DFT results

Formula, Symmetry, Case, experiment, Theory, Result
Al2InGaSb4, P-42m, -, -, PET-OMat-S (machine-learned potential), formation enthalpy -0.12 eV/atom
LaNi2B2C, I4/mmm, -, -, MACE-MPA-0 (machine-learned potential), atomic volume 11.8 Å³/atom
CsNaCl₂, "R3̄m, No. 166", "(112̄0) surface plane, film thickness 4.4 Å", -, GGA-PBE, E_vac − E_VBM 5.90 eV
Pb₃C₂Ge, "P3m1, No. 156", "boron substituting for carbon (B_C) (site 2 of 2), B doping level: 25%", -, r2SCAN+rVV10, density of states N(E) averaged over approximately E_F ± 0.4 eV 0.217 states/eV per atom
LiOH, "P4/nmm, No. 129", "freestanding sheet, 4-layer stack", -, r2SCAN+D3(BJ), EA 0.59 eV
In₂PAs, "Pmn2₁, No. 31", -, -, GGA-PBEsol, compression modulus 58 GPa
zinc-blende BN, -, -, "formation enthalpy = -266.9 kJ/mol (powder, 298.15 K, fluorine bomb calorimetry)", PET-MAD-S 1.6 (machine-learned potential), formation enthalpy -1.36 eV/atom
alpha-Ga₂O₃, "R3̄c, No. 167", "(0001) surface plane, film thickness 4.5 Å", -, r²SCAN, E_vac − E_VBM 6.31 eV